Calculated properties

Crystal, Space group, Case, Functional, Remark, Result, observed
Ba2Ag4O3, Cmcm, non-spin-polarized, r2SCAN, -, crystallographic density D_x 7.69 g/cc; cohesive energy E_c 4.01 eV atom⁻¹; density of states at the Fermi level 0.161 per eV per atom, -
TiNbNi2, R3m, -, r2SCAN, -, E_form -0.29 eV atom⁻¹, -
CuTi2MoO6, R3, -, r2SCAN+U, -, crystallographic density D_x 5.31 g/cc; formation energy with respect to competing phases 103 meV/atom, -
LaCu3O6, C2/m, -, r2SCAN, -, crystallographic density D_x 5.81 g/cc; formation energy with respect to competing phases 66 meV/atom; cohesive energy E_c 4.65 eV atom⁻¹, -
Sr16Cu8O23, P-1, -, r2SCAN+U, not an altermagnet, degree of spin polarisation of a current flowing in the best direction 0.00 %; maximal altermagnetic spin-splitting energy 0.00 eV; average altermagnetic spin splitting 0.000 eV, -
LiBO2, Pca21, (010) surface, r2SCAN, -, IP 6.95 eV, -
NiCO3·5H2O, P1, -, r2SCAN+rVV10, -, average volume per atom 8.0 A^3/atom, -
VNiB, P-62m, -, r2SCAN, -, modulus of rigidity (G) 161 GPa; Young's modulus (Y) 404 GPa, -
K8Ag2MoS8, C2, -, r2SCAN, -, average volume per atom 32.2 A^3/atom, -
Cs3Au3Bi2, R-3m, "temperature: 300, doping: 20", r2SCAN's bands with HSE06's correction to the gap (with spin-orbit coupling), -, calculated signed energy gap E_g including SOC (negative for overlapping bands) 1.46 eV, -
Sc2Be2C2S, P63/mmc, (10-10) surface, r2SCAN, -, surface energy σ 1.14 J/m^2, -
FeGa3O6, P-6m2, -, HSE06, -, calculated lowest direct bandgap 3.25 eV, "Ga1.5Fe0.5O3 (alloy, C2/m): smallest direct gap = 3.68 eV (film, doped, optical transmission)"
CrThS3, Pnma, -, r2SCAN, -, degree of spin polarisation of a current flowing in the best direction 0.00 %; maximal altermagnetic spin-splitting energy 0.00 eV; average altermagnetic spin splitting 0.000 eV; energy of the lowest non-altermagnetic order relative to the lowest altermagnetic order -3.0 meV per magnetic atom, -
Mg2VSe4F, Pm, -, r2SCAN+rVV10, -, crystallographic density D_x 4.67 g/cc; formation energy with respect to competing phases 112 meV/atom; cohesive energy E_c 4.03 eV atom⁻¹; density of states at the Fermi level 0.15 per eV per atom, -
Ga2MoO6, Cmc21, -, r2SCAN, -, average volume per atom 14.1 A^3/atom, -
Ag2HgGeTe4, I-4, (001) slab, r2SCAN+rVV10, may be polar, surface energy σ 0.40 J/m^2, -
TaWOs4Al2, P4/mmm, (101) slab, r2SCAN, -, surface energy σ 3.01 J/m^2, -
polar orthorhombic ZrO2, -, -, HSE06, -, calculated lowest direct bandgap 5.64 eV, "ZrO2 (monoclinic, P21/c): smallest direct gap = 5.3 eV (electron energy loss spectroscopy)"
AuCAs, P-1, -, r2SCAN+rVV10, -, average volume per atom 16.2 A^3/atom, -
Sr3Nb2As4, P21/c, -, r2SCAN, -, E_form -0.99 eV atom⁻¹, -
orthorhombic InVO4, -, "gap: HSE06, wavelength: 589, thickness: 500", "r2SCAN+rVV10 with independent particles and HSE06's gap, at long wavelengths", -, independent-particle refractive index in the long-wavelength limit 2.01; Δn(ω→0) in the IPA 0.092, -
ZrRu2O7, Cmmm, -, r2SCAN+rVV10, -, site magnetic moment (max.) 1.21 μB; μ_0M_s 0.00 T; FM stabilisation energy against the most favourable competing order -165 meV per magnetic atom, -
Mg4V3O7, R-3, -, r2SCANh, -, average volume per atom 9.5 A^3/atom, -
GeTa2O7, Pnma, -, r2SCAN+rVV10, -, net magnetization 0.00 μ_B/atom, -